Computed values

tetragonal Sr$_{2}$MoVO$_{6}$ [P4/mmm] was studied in PET-OMat-S (machine-learned potential), where its atomic volume equals 12.7 A^3/atom.

Within PBE, rhombohedral lithium bismuthate [R$\bar{3}$c] (+2% biaxial strain in the (0001) plane, other dimensions held) is found to have a nearest-neighbor distance averaged over all atoms of 2.018 Å, a smallest first-neighbour distance of bismuth of 2.160 Å and a first-shell Bi bond distance (max.) of 2.160 Å.

hexagonal SrIn$_{2}$P$_{2}$ [P6$_{3}$/mmc] was studied in PET-MAD-S 1.6 (machine-learned potential), where its formation energy equals -0.78 eV/atom.

trigonal PbSi$_{3}$C$_{2}$Ge$_{2}$ [P3m1] was studied in LDA, where its formation energy equals 0.20 eV/atom.

Within PBE, ZnSnBi2 [R3m] is found to have an atomic volume of 35.8 A^3/atom.

Within PBE+U, orthorhombic Gd$_{3}$Si$_{2}$O$_{8}$Br [Ima2] is found to have a total magnetic moment per atom of 1.50 μB per atom.

YNiO3 [R3c] (on the lattice of BiNiO3) was studied in PBEsol, where its mean density of states in a window of roughly ±0.2 eV centred on E$_{F}$ equals 0.351 states/eV per atom, its spin polarisation near the Fermi level equals -21.86 % and its largest local magnetic moment (spin contribution) equals 0.513 μ_B. Measurements on unstrained YNiO3 (monoclinic distorted perovskite, insulating state, P21/c) find an ordered moment of 1.4 μB (powder, for Ni).

cubic silver(I) oxide [Fm$\bar{3}$m] (on the lattice of Na2O) was studied in PBE, where its DOS(E$_{F}$) equals 0.667 states/eV per atom, its average electron speed at the Fermi level equals 0.972 10⁵ m/s, its stiffness matrix element C11 equals 200.5 GPa, its stiffness matrix element C12 equals 105.6 GPa and its stiffness matrix element C44 equals -9.78 GPa.

Within PBEsol, trigonal ScGa$_{2}$BN$_{4}$ [P3m1] is found to have an atomic volume of 10.7 A^3/atom.

Within PBE, orthorhombic Ti$_{2}$CuAl [Pmmm] is found to have a density of 5.061 g/cm3, a nearest-neighbor distance averaged over all atoms of 2.659 Å, a unit-cell parameter a of 2.908 Å, a lattice parameter b of 3.914 Å, a unit-cell edge length c of 5.368 Å and a mean Ti-site bond distance (CN = 12) of 2.788 Å.

orthorhombic scandium aluminate [Imma] was studied in LAK (remark: doubtful: it includes the strain energy of another functional's geometry), where its formation energy equals -3.51 eV/atom.

rhombohedral LaSbAl$_{2}$O$_{6}$ [R32] was studied in SevenNet-0+D3(BJ) (machine-learned potential), where its atomic volume equals 10.7 A^3/atom.

Within PBE+D3, nitratine (sodium nitrate) is found to have an atomic volume of 12.6 A^3/atom. In experiments on it, the volume is 12.48 Å³/atom (293 K, diffraction).

Within PBEsol, hexagonal Zn$_{2}$InAlO$_{5}$ [P6$_{3}$/mmc] (+1% biaxial strain in the (0001) plane) is found to have an atomic volume of 11.5 A^3/atom.

Within PBE+D4, rhombohedral cadmium(II) chloride [R$\bar{3}$m] is found to have a calculated minimum direct band gap of 3.562 eV. Experiment gives it a band gap of 6.4 eV (single crystal, near-normal-incidence reflectance).

half-Heusler ScNiSb [F$\bar{4}$3m] was studied in PBEsol, where its Poisson's ratio (Hill) equals 0.239, its polycrystalline longitudinal sound velocity equals 5.570 km s⁻¹, its shear sound speed (polycrystalline) equals 3.262 km s⁻¹ and its θ$_{D}$ from the mean sound velocity equals 408.4 K.